trigonal GeSi5 (space group P3m1), -1% uniaxial strain along [0001]; PBE; a 3.905 Å; lattice parameter c 18.87 Å; mass per unit volume 2.840 g/cm3; average nearest-neighbor distance ⟨d_NN⟩ 2.363 Å; shortest Si–neighbor distance in the first coordination shell 2.348 Å; longest Si–neighbour distance in the first coordination sphere 2.408 Å
Fe3Pt (space group Pm-3m); LDA (remark: doubtful); a 3.528 Å; mass per unit volume 13.72 g/cm3; average nearest-neighbor distance ⟨d_NN⟩ 2.494 Å [expt.: a = 3.72 Å]
Ge9Si (space group I-4m2); LDA; a 3.967 Å; lattice parameter c 27.88 Å; mass per unit volume 5.160 g/cm3; average nearest-neighbor distance ⟨d_NN⟩ 2.421 Å; shortest Si–neighbor distance in the first coordination shell 2.398 Å; longest Si–neighbour distance in the first coordination sphere 2.398 Å
orthorhombic SnSiO4 (space group Cmmm), -1.2% biaxial strain in the (010) plane; PBEsol; a 6.203 Å; cell parameter along the b axis 6.454 Å; lattice parameter c 2.921 Å; mass per unit volume 5.986 g/cm3; average nearest-neighbor distance ⟨d_NN⟩ 1.825 Å; shortest O–neighbor distance in the first coordination shell 1.747 Å
rhombohedral SiSn (space group R3m); PBE; a 4.257 Å; lattice parameter c 74.37 Å; mass per unit volume 4.385 g/cm3; average nearest-neighbor distance ⟨d_NN⟩ 2.562 Å; shortest interatomic distance involving Sn 2.604 Å
monoclinic Mo4Se5S3 (space group Cm), +1% uniaxial strain along [010]; r²SCAN+D3(BJ); a 11.23 Å; cell parameter along the b axis 6.571 Å; lattice parameter c 7.425 Å; mass per unit volume 6.159 g/cm3; average nearest-neighbor distance ⟨d_NN⟩ 2.451 Å; shortest Mo–neighbor distance in the first coordination shell 2.397 Å
trigonal Ga2AgLiSi2 (space group P-3m1); PBE (remark: doubtful); a 4.134 Å; lattice parameter c 7.247 Å; shortest Ga–neighbor distance in the first coordination shell 2.443 Å; longest Ga–neighbour distance in the first coordination sphere 2.796 Å
L10 NiFe; PBEsol; a 2.467 Å; lattice parameter c 3.534 Å; mass per unit volume 8.841 g/cm3; average nearest-neighbor distance ⟨d_NN⟩ 2.467 Å; shortest Fe–neighbor distance in the first coordination shell 2.467 Å; longest Fe–neighbour distance in the first coordination sphere 2.483 Å [expt.: a = 2.533, c = 3.582 Å (tetrataenite, X-ray diffraction); NiFe (tetrataenite, P4/mmm): density = 8.275 g/cm³ (calculated from cell)]
monoclinic MoWTe4 (space group P2_1/m); PBE+D3(BJ); a 6.301 Å; cell parameter along the b axis 3.482 Å; lattice parameter c 13.42 Å; mass per unit volume 8.934 g/cm3; average nearest-neighbor distance ⟨d_NN⟩ 2.738 Å; lattice angle β of the conventional cell 93.89 deg
trigonal HfSrI2 (space group P-3m1); PBEsol; a 3.706 Å; lattice parameter c 9.400 Å; mass per unit volume 7.723 g/cm3; average nearest-neighbor distance ⟨d_NN⟩ 3.067 Å
rhombohedral Al3CrO6 (space group R3), at 6 GPa; PBE; a 4.834 Å; lattice parameter c 13.15 Å; mass per unit volume 4.286 g/cm3; average nearest-neighbor distance ⟨d_NN⟩ 1.873 Å; shortest Cr–neighbor distance in the first coordination shell 1.959 Å; longest Cr–neighbour distance in the first coordination sphere 2.011 Å
orthorhombic Co6Mn2As2P (space group Pmmn); PBE; a 3.464 Å; cell parameter along the b axis 12.87 Å; lattice parameter c 5.914 Å
monoclinic WGeSiO6 (space group P2), +1.6% biaxial strain in the (010) plane; rev-vdW-DF2; a 5.471 Å; cell parameter along the b axis 4.896 Å; lattice parameter c 5.905 Å; mass per unit volume 4.114 g/cm3; average nearest-neighbor distance ⟨d_NN⟩ 1.696 Å; shortest Si–neighbor distance in the first coordination shell 1.598 Å
wurtzite-stannite SnZnCu2S4; PBEsol; a 7.563 Å; cell parameter along the b axis 6.565 Å; lattice parameter c 6.262 Å; mass per unit volume 4.694 g/cm3; average nearest-neighbor distance ⟨d_NN⟩ 2.296 Å [expt.: SnZnCu2S4 (tetragonal, I-4): density = 4.61 g/cm³]
rhombohedral Sn2CdMgO6 (space group R3), at 16 GPa; PBE; a 5.334 Å; lattice parameter c 13.85 Å; mass per unit volume 6.864 g/cm3; average nearest-neighbor distance ⟨d_NN⟩ 2.032 Å; shortest Cd–neighbor distance in the first coordination shell 2.159 Å; longest Cd–neighbour distance in the first coordination sphere 2.457 Å
Sr2TiRuO6 (space group I4/m); PBE; a 5.566 Å; lattice parameter c 7.913 Å; mass per unit volume 5.693 g/cm3; average nearest-neighbor distance ⟨d_NN⟩ 2.107 Å
trigonal GaInN2 (space group P3m1); PBEsol; a 3.354 Å; lattice parameter c 5.500 Å; mass per unit volume 6.587 g/cm3; average nearest-neighbor distance ⟨d_NN⟩ 1.993 Å
monoclinic AlGa2YN4 (space group Pm), -1.6% uniaxial strain along [100]; PBEsol; a 5.115 Å; cell parameter along the b axis 3.315 Å; lattice parameter c 5.890 Å; mass per unit volume 5.178 g/cm3; average nearest-neighbor distance ⟨d_NN⟩ 1.938 Å; shortest N–neighbor distance in the first coordination shell 1.834 Å
rhombohedral Sc2O3 (space group R-3c); PBEsol; a 5.312 Å; lattice parameter c 14.13 Å; mass per unit volume 3.980 g/cm3; average nearest-neighbor distance ⟨d_NN⟩ 2.056 Å; shortest Sc–neighbor distance in the first coordination shell 2.056 Å; longest Sc–neighbour distance in the first coordination sphere 2.183 Å [expt.: Sc2O3 (body-centred cubic, Ia-3): density = 3.864 g/cm³]
monoclinic Sn4CuAu3 (space group P2/m); PBEsol; a 5.439 Å; cell parameter along the b axis 4.308 Å; lattice parameter c 7.354 Å; mass per unit volume 10.88 g/cm3; average nearest-neighbor distance ⟨d_NN⟩ 2.730 Å; lattice angle β of the conventional cell 90.51 deg
TiNbAlC (space group P-6m2); PBEsol; a 3.050 Å; lattice parameter c 13.80 Å; mass per unit volume 5.372 g/cm3; average nearest-neighbor distance ⟨d_NN⟩ 2.302 Å; shortest Nb–neighbor distance in the first coordination shell 2.175 Å; longest Nb–neighbour distance in the first coordination sphere 2.175 Å
tetragonal Al2YLuO6 (space group P4/mmm); PBEsol; a 3.667 Å; lattice parameter c 7.333 Å; mass per unit volume 6.970 g/cm3; average nearest-neighbor distance ⟨d_NN⟩ 1.983 Å
monoclinic GeSi5N8 (space group Pm), +1.5% biaxial strain in the (001) plane; PBEsol; a 7.793 Å; cell parameter along the b axis 2.983 Å; lattice parameter c 7.665 Å; mass per unit volume 3.514 g/cm3; average nearest-neighbor distance ⟨d_NN⟩ 1.748 Å; shortest N–neighbor distance in the first coordination shell 1.721 Å
W2C (space group Pbcn), -2.4% biaxial strain in the (001) plane; PBE; a 4.636 Å; cell parameter along the b axis 5.956 Å; lattice parameter c 5.342 Å; mass per unit volume 17.10 g/cm3; average nearest-neighbor distance ⟨d_NN⟩ 2.089 Å; shortest C–neighbor distance in the first coordination shell 2.089 Å [expt.: W2C (Pbcn): a = 4.719, b = 6.017, c = 5.181 Å (single crystal, single-crystal X-ray diffraction, on the paper's own axes); unstrained W2C (hexagonal): density = 17.15 g/cm³ (X-ray)]
tetragonal CdTi2 (space group I4/mmm), at 1.5 GPa; PBEsol; a 2.802 Å; lattice parameter c 13.21 Å; mass per unit volume 6.666 g/cm3; average nearest-neighbor distance ⟨d_NN⟩ 2.790 Å; average distance from the Cd site to its 12 nearest neighbors 2.970 Å [expt.: CdTi2 (C11b, I4/mmm) at ambient pressure: a = 2.865 Å]
tetragonal InScN2 (space group P4/mmm); PBEsol; a 3.214 Å; lattice parameter c 4.600 Å; mass per unit volume 6.564 g/cm3; average nearest-neighbor distance ⟨d_NN⟩ 2.272 Å; shortest Sc–neighbor distance in the first coordination shell 2.272 Å; longest Sc–neighbour distance in the first coordination sphere 2.300 Å
monoclinic Ni3PdGe2Si2 (space group Pm), +0.75% biaxial strain in the (010) plane; PBE; a 5.462 Å; cell parameter along the b axis 3.399 Å; lattice parameter c 5.930 Å; mass per unit volume 7.299 g/cm3; average nearest-neighbor distance ⟨d_NN⟩ 2.358 Å; shortest Pd–neighbor distance in the first coordination shell 2.377 Å
trigonal SnSiGe2 (space group P3m1); PBE; a 4.157 Å; lattice parameter c 6.894 Å; mass per unit volume 4.700 g/cm3; average nearest-neighbor distance ⟨d_NN⟩ 2.497 Å
HfZr2TiO8 (space group C222); r²SCAN; a 5.574 Å; cell parameter along the b axis 10.42 Å; lattice parameter c 5.580 Å; mass per unit volume 5.502 g/cm3; average nearest-neighbor distance ⟨d_NN⟩ 2.012 Å; shortest Ti–neighbor distance in the first coordination shell 1.966 Å
GeBr4 (space group P21/c), at 1 GPa; r²SCAN+D3(BJ); a 9.790 Å; cell parameter along the b axis 6.556 Å; lattice parameter c 9.885 Å; mass per unit volume 4.195 g/cm3; average nearest-neighbor distance ⟨d_NN⟩ 2.277 Å; shortest Br–neighbor distance in the first coordination shell 2.275 Å [expt.: GeBr4 (P21/c): a = 10.183, b = 6.779, c = 10.292 Å (single crystal, 93 K, single-crystal X-ray diffraction, on the paper's own axes)]
trigonal Ga4SeS3 (space group P3m1), +0.5% biaxial strain in the (0001) plane; PBE+D3(BJ); a 3.651 Å; lattice parameter c 15.51 Å; mass per unit volume 4.212 g/cm3; average nearest-neighbor distance ⟨d_NN⟩ 2.380 Å; shortest S–neighbor distance in the first coordination shell 2.358 Å; longest S–neighbour distance in the first coordination sphere 2.360 Å
body-centered cubic Nb, at 4 GPa; PBEsol; a 3.243 Å; mass per unit volume 9.043 g/cm3; average nearest-neighbor distance ⟨d_NN⟩ 2.809 Å; shortest Nb–neighbor distance in the first coordination shell 2.809 Å; longest Nb–neighbour distance in the first coordination sphere 2.809 Å; relative volume change -2.091 % [expt.: Nb (Im-3m) at ambient pressure: density = 8.5 g/cm³ (298 K); Nb (body-centred cubic, Im-3m) at ambient pressure: a = 3.3 Å (300 K, X-ray diffraction)]